Simulation summary

According to BEEF-vdW, ZnTa2O6 [P42/mnm] has a volume of 11.9 Å³/atom. In the lab, ZnTa2O6 (Pbcn) shows a volume of 11.32 Å³/atom (diffraction).